{"formula": "rhombohedral MnMoP3Ta", "sg": "R3", "xc": "r2SCAN meta-GGA", "remark": "doubtful: it includes the strain energy of another functional's geometry", "formation energy from the elements [eV atom⁻¹]": -0.61}
{"formula": "cubic germanium telluride", "sg": "Fm-3m", "case": "(001) plane strained biaxially by -3%", "xc": "GGA-PBEsol", "near-Fermi-level density of states (DOS, window half-width ≈ 0.4 eV) [states/eV per atom]": 0.174, "half-trace of the in-plane stress tensor (compression negative) [GPa]": -5.724}
{"formula": "cubic K3Bi", "sg": "Fm-3m", "xc": "DFT-LDA", "ν_VRH": 0.276}
{"formula": "theta-alumina", "case": "(001) plane strained biaxially by -1%", "xc": "PBE+D3", "harmonic average of the effective mass of holes over crystal directions [mₑ]": 3.896}
{"formula": "beta-cristobalite silica", "sg": "Fd-3m", "xc": "GW (G0W0 from PBE)", "calculated energy band gap [eV]": 8.39, "lab value": "SiO2 (phase not stated): band gap = 9.0 eV (300 K)"}
{"formula": "monoclinic ordered Ge0.5Si4.5C", "sg": "Pm", "xc": "GGA-PBEsol", "d_min(C–first shell) [Å]": 1.914, "longest C–neighbour distance in the first coordination sphere [Å]": 2.051}
{"formula": "anatase (titanium dioxide)", "case": "(100) plane strained biaxially by +0.8%", "xc": "GGA-PBE", "cell volume per atom [Å3/atom]": 11.8, "lab value": "unstrained TiO2 (I41/amd): volume = 11.36 Å³/atom (diffraction)"}
{"formula": "AlB2-type ZrB2", "sg": "P6/mmm", "case": "-3.6% biaxial strain in the (0001) plane, other dimensions held", "xc": "PET-MAD-S 1.6 (machine-learned potential)", "lowest zone-centre optic mode frequency (negative when imaginary) [cm⁻¹]": 471.4}
{"formula": "tetragonal BiSbSe4Sn", "sg": "I-4m2", "xc": "PET-OMAD-S (machine-learned potential)", "lowest zone-centre optic mode frequency (negative when imaginary) [cm⁻¹]": -63.54}
{"formula": "monoclinic Co2O4PtSn", "sg": "C2/m", "xc": "PET-OMAD-S (machine-learned potential)", "remark": "without LO-TO splitting", "top zone-centre optical mode [cm⁻¹]": 622}
{"formula": "SnGeO4", "sg": "Cmmm", "case": "+1% biaxial strain in the (001) plane, other dimensions held", "xc": "rigid-ion Morse (force field)", "energy difference ΔE with respect to the unstrained lattice [meV/atom]": 3.709, "half-trace of the in-plane stress tensor (compression negative) [GPa]": 5.429}
{"formula": "orthorhombic AuGe2Pd", "sg": "Pmn2_1", "xc": "PET-OMAD-S (machine-learned potential)", "remark": "without LO-TO splitting", "top zone-centre optical mode [cm⁻¹]": 212}
{"formula": "monoclinic LiMn2NaSe4", "sg": "Pm", "xc": "GGA-PBEsol", "near-Fermi-level density of states (DOS, window half-width ≈ 0.2 eV) [states/eV per atom]": 0.421, "DOS spin polarization near EF [%]": 99.66, "maximum atom-resolved spin moment [μB]": 3.914}
{"formula": "PdNi2", "sg": "C2/c", "xc": "GGA-PBEsol", "cell volume per atom [Å3/atom]": 11.9}
{"formula": "orthorhombic O6Pb2SnTi", "sg": "Pmm2", "xc": "GGA-PBE", "cell volume per atom [Å3/atom]": 14.9}
{"formula": "orthorhombic Fe3Pt2Re3", "sg": "Amm2", "xc": "GGA-PBEsol", "unit-cell parameter a [Å]": 4.226, "b lattice parameter [Å]": 5.401, "lattice parameter c [Å]": 9.244, "mass density [g/cm³]": 17.57, "⟨dNN⟩ [Å]": 2.530, "d_min(Pt–first shell) [Å]": 2.597}